Calculated properties

rVV10 run on monoclinic WMoTe4 [C2/m, no. 12], sheet, 2 layers finished: electron affinity = 3.93 eV
DFT (PBEsol) run on rhombohedral InGaY2N4 (11-20) [R-3m, no. 166], 5.0 Å film finished: electron affinity = 3.50 eV
DFT (PBE) run on rhombohedral SnGeSeTe (11-20) [R3m, no. 160], 8.4 Å film finished: electron affinity = 4.01 eV
HSE06+D3(BJ) run on Al3GaTe2SeS, sheet finished: electron affinity = 3.54 eV
DFT (PBE) run on rhombohedral Al2PAs (11-20) [R3m, no. 160], 9.9 Å film finished: electron affinity = 4.67 eV
PBE+D3(BJ) run on tetragonal CuLiH2 (110) [I-42d, no. 122], 7.5 Å film finished: electron affinity = 2.60 eV
DFT-LDA run on rhombohedral GaInPAs (11-20) [R3m, no. 160], 4.1 Å film finished: electron affinity = 3.78 eV
PBE+U run on Cu2O [Pn-3m], (111) surface, 9.7 Å film finished: electron affinity = 4.23 eV [observed: Cu2O (cuprite, Pn-3m): electron affinity 3.2 eV]
WC run on Ruddlesden-Popper Sr2TiO4 [I4/mmm], (001) surface, 6.3 Å film finished: electron affinity = 1.65 eV
DFT (PBE) run on gamma-TeO2 [P212121], (010) surface, 10.2 Å film finished: electron affinity = 2.94 eV
optB86b-vdW run on monoclinic SnZrS4 [P2/m, no. 10], sheet, 2 layers finished: electron affinity = 6.50 eV
DFT (PBE) run on rock-salt CsCl [Fm-3m], (001) surface, 3.5 Å film finished: electron affinity = 1.26 eV
PBE+D3(BJ) run on trigonal LuLaO3 (11-20) [P3m1, no. 156], 7.5 Å film finished: electron affinity = 1.36 eV
r2SCAN meta-GGA run on trigonal Zn3CdMg2O6 (10-10) [P31m, no. 157], 5.0 Å film finished: electron affinity = 3.67 eV
PBE0@PBE run on β-TaNO [P21/c], (001) surface, 5.2 Å film finished: electron affinity = 3.75 eV
DFT (PBEsol) run on trigonal Ge2Sn (11-20) [P-3m1, no. 164], 8.4 Å film, hydrogen-capped finished: electron affinity = 3.74 eV
rev-vdW-DF2 run on rhombohedral CrCl3 [R-3, no. 148], sheet, 2 layers finished: electron affinity = 5.04 eV
HSE06@PBE run on c-BAs (110), 15.2 Å film finished: electron affinity = 4.38 eV
DFT-LDA run on α-GeSe [Pnma, no. 62], sheet, 3 layers finished: electron affinity = 3.92 eV [observed: GeSe (Pnma): electron affinity 4.27 eV (ionisation energy less the band gap)]
r2SCAN meta-GGA run on rhombohedral WMo3S4Se4 [R3m, no. 160], sheet, 2 layers (remark: doubtful) finished: electron affinity = 3.75 eV
DFT (PBEsol) run on cubic Ti2C (001), 4.3 Å film finished: electron affinity = 3.83 eV
DFT (PBE) run on ScBi2SbTe6 [Cm], sheet, 1 layer (remark: doubtful) finished: electron affinity = 3.93 eV
DFT-LDA run on CdCl2-type CdBr2 [R-3m], sheet, 3 layers finished: electron affinity = 4.39 eV
DFT (PBE) run on tetragonal HgCu2I4 (101), 16.7 Å film finished: electron affinity = 4.41 eV
DFT-LDA run on CdI2-type HfS2, sheet, 3 layers finished: electron affinity = 5.49 eV
PBE+D3 run on CuPt-type GaInAs2 (11-20), 6.3 Å film finished: electron affinity = 4.54 eV
HSE06@PBE run on monoclinic ZnHgCdTe3 (010) [Cm, no. 8], 6.9 Å film finished: electron affinity = 3.71 eV
DFT (PBEsol) run on GaAl2P3 [I-4m2], (100) surface, 5.8 Å film finished: electron affinity = 5.21 eV
DFT (PBEsol) run on beta-Si3N4 [P63/m], (0001) surface, 7.3 Å film finished: electron affinity = 3.85 eV [observed: Si3N4 (amorphous): electron affinity 2.1 eV]
HSE06@PBE run on monoclinic NaO3Cl (001) [P2_1/m, no. 11], 6.2 Å film finished: electron affinity = 0.95 eV
DFT (PBE) run on tetragonal Sn4PbSe5 (100) [I4/mmm, no. 139], 4.2 Å film finished: electron affinity = 3.52 eV
HSE06@PBE run on KO3Br [R3m], (11-20) surface, 12.1 Å film finished: electron affinity = 1.93 eV